{"formula": "Mg2SiO4", "sg": "Cmc21", "case": "Na substituting for Si, 1 in 6", "xc": "r2SCAN", "a [Å]": 2.834, "lattice parameter b [Å]": 9.532, "cell length c [Å]": 9.423, "average distance from the dopant site to its 6 nearest neighbors [Å]": 2.178, "volumetric strain based on volume per atom [%]": 4.845}
{"formula": "RbGaH", "sg": "C2/m", "xc": "r2SCAN", "average volume per atom [Å³/atom]": 24.0}
{"formula": "CoO8Cl2", "sg": "R-3", "case": "two-dimensional structure, layer number N = 1", "xc": "r2SCAN+rVV10", "orientationally averaged effective hole mass (harmonic average) [m_0]": 4.887, "maximum atom-resolved spin moment [Bohr magnetons]": 2.659}
{"formula": "La8RuIrPt2", "sg": "P2/m", "case": "V_{Pt}⁰ defect, 24-atom supercell, referenced to the pure elements", "xc": "vdW-DF-cx", "remark": "doubtful: it includes the strain energy of another functional's geometry", "defect formation energy [eV]": 2.52}
{"formula": "PdHg", "sg": "P213", "case": "(110) surface, 11.0 Å film", "xc": "PET-MAD-S 1.6 (machine-learned potential)", "specific surface energy [J m⁻²]": 0.75}
{"formula": "ordered Mg0.5Zn0.5O", "sg": "I-42d", "case": "Mn_{Zn} defect, (001)-oriented, in-plane biaxial strain of +0.75%, 1 of 8 sites doped", "xc": "PBEsol+SOC", "M_tot per cell [Bohr magnetons]": 5, "maximum atom-resolved spin moment [Bohr magnetons]": 4.270, "max. abs. orbital moment on a single atom [Bohr magnetons]": 0.001}
{"formula": "CrAsTe", "sg": "Pca21", "case": "(100) surface, 12.6 Å film", "xc": "LDA", "maximum atom-resolved spin moment [Bohr magnetons]": 3.513}
{"formula": "Sr6Al3GaAs8", "sg": "P1", "xc": "r2SCAN", "orientationally averaged effective hole mass (harmonic average) [m_0]": 0.311, "Sr3Ga2As4–Sr3Al2As4 mixing energy (C2/c endmembers as reference) [meV/atom]": 0.275}
{"formula": "CsAlH2", "sg": "Cmcm", "xc": "vdW-DF", "remark": "doubtful", "conduction-band effective mass [m_0]": 0.31}
{"formula": "SnGe3SeTe3", "sg": "Pm", "xc": "r2SCAN+rVV10", "a [Å]": 4.754, "lattice parameter b [Å]": 4.100, "cell length c [Å]": 11.53}
{"formula": "chalcopyrite AgAlS2", "sg": "I-42d", "case": "W substituting for Ag, 1 in 8", "xc": "HSE06", "theoretical largest eigenvalue gap in the neighborhood of the Fermi level [eV]": 0.773, "theoretical HOMO-LUMO gap [eV]": 0.555, "M_tot per cell [Bohr magnetons]": 5, "maximum atom-resolved spin moment [Bohr magnetons]": 2.809, "experimental value": "undoped AgAlS2 (I-42d): band gap 3.13 eV (single crystal, room-temperature gap)"}
{"formula": "HgAsP", "sg": "R3m", "case": "(11-20)-oriented surface, 8.7 Å slab", "xc": "HSE06", "remark": "doubtful: it includes the strain energy of another functional's geometry", "specific surface energy [J m⁻²]": 0.48}
{"formula": "AlB3P4", "sg": "R3m", "case": "N_{P} defect (site 3 of 4), substituted fraction x = 1/16", "xc": "MACE-MPA-0 (machine-learned potential)", "substitutional energy [eV]": -2.41}
{"formula": "WRuB4", "sg": "P-6m2", "xc": "HSE06", "density of states within about 0.4 eV of the Fermi energy [states/eV per atom]": 0.223}
{"formula": "Ti4CuBi2", "sg": "I4/mcm", "xc": "PBEsol", "minimum optical phonon frequency ω_min at the Γ point (imaginary modes negative) [cm^-1]": 68.45}
{"formula": "Cu2NiSnO4", "sg": "P2/m", "case": "Zn substituting for Cu (site 1 of 2), 1 in 8", "xc": "HSE06", "remark": "doubtful: the moment doesn't fit the electron count, so bands are partly filled on this k-mesh", "theoretical largest eigenvalue gap in the neighborhood of the Fermi level [eV]": 1.480, "theoretical HOMO-LUMO gap [eV]": 0.000, "M_tot per cell [Bohr magnetons]": 8, "maximum atom-resolved spin moment [Bohr magnetons]": 1.738}